DFT results

crystal, symmetry, system, functional, remark, result, experimental value
Mn2Ni2PdPt, "P4/mmm, tetragonal", pressure: 2 GPa, PBEsol+DMFT, -, largest persistent d-electron local moment in the paramagnet 3.679 Bohr magnetons; maximum short-time (τ = 0) d-shell moment 3.808 Bohr magnetons, -
CdSiP2, I-42d, +0.75% biaxial strain in the (001) plane, OFR2, -, volume 21.2 A^3/atom, -
YRuPt, Imma, -, r2SCAN meta-GGA, -, calculated band gap 0.00 eV, -
Ru3Pt2NiAl2, P4/mmm, -, PET-OMat-S (machine-learned potential), without LO-TO splitting, highest optical phonon frequency at Γ 338 cm-1, -
Ca2CoO2S2Zn, "P3m1, trigonal", -, DFT (PBEsol), -, net magnetization 0.34 μB per atom, -
Hf2Mn4Al3, P-3m1, no spin, WC, -, density of electronic states g(E) within roughly 0.4 eV on either side of the Fermi level 1.264 states/eV per atom; E − EFM (FM-initialized reference) 91.73 meV per Mn atom, -
AuGaSTe, "P3m1, trigonal", -, DFT-LDA, doubtful: it includes the strain energy of another functional's geometry, formation energy -0.10 eV/atom, -
Zr2TiPd2Ni2As4, Pm, -, HSE12s, -, calculated band gap 0.00 eV, -
wurtzite InP, "P63mc, hexagonal", (10-10)-plane biaxial strain: -2.4%, GLLB-SC, -, calculated band gap 1.60 eV, "InP (P63mc): band gap = 1.42 eV (nanostructure, 300 K, photoluminescence)"
BaIn4O8Sr, "P1, triclinic", -, DFT (PBEsol), -, "density 6.110 g/cm³; average nearest-neighbour interatomic distance 2.157 Å; lattice parameter along the a axis 5.669 Å; cell parameter along the b axis 5.737 Å; lattice parameter c 7.768 Å; ⟨dNN⟩ (In site, 4-fold coordination) 2.121 Å", -
spinel CuRh2Se4, -, -, SCAN, doubtful: it includes the strain energy of another functional's geometry, formation energy -0.47 eV/atom, -
chalcopyrite CdGeP2, "I-42d, tetragonal", "+4.5% equibiaxial strain in (001), other strain components zero", DFT (PBEsol), -, elastic strain energy 41.33 meV/atom; average in-plane stress (σxx + σyy)/2 (tensile > 0) 6.090 GPa, -
fcc Ti, -, -, DFT (PBEsol), -, density of electronic states g(E) within roughly 0.2 eV on either side of the Fermi level 1.643 states/eV per atom; ⟨vF⟩ 3.563 10⁵ m/s; Hill shear modulus 38.11 GPa; Hill-averaged Young's modulus 103.1 GPa; elastic stiffness constant C11 142.0 GPa; elastic stiffness constant C12 104.0 GPa, "Ti (P63/mmc): shear modulus = 43.8 GPa (293 K), Young's modulus = 110 GPa (approximate)"
CaNiSi2, "P63/mmc, hexagonal", -, r2SCAN meta-GGA, -, density 3.736 g/cm³; average nearest-neighbour interatomic distance 2.492 Å; lattice parameter along the a axis 3.857 Å; lattice parameter c 10.69 Å; minimum nearest-neighbour distance for Ni 2.321 Å, -
Ba3Se4Zn, "R-3c, rhombohedral", -, r2SCAN meta-GGA, -, me* 0.86 m_e, -
BaHfO8Sb2, "C2/m, monoclinic", (001)-plane biaxial strain: +0.75%, HSE06 hybrid DFT, -, "calculated direct gap Eg,dir 4.349 eV; elastic strain energy 0.413 meV/atom; average in-plane stress (σxx + σyy)/2 (tensile > 0) 0.751 GPa", -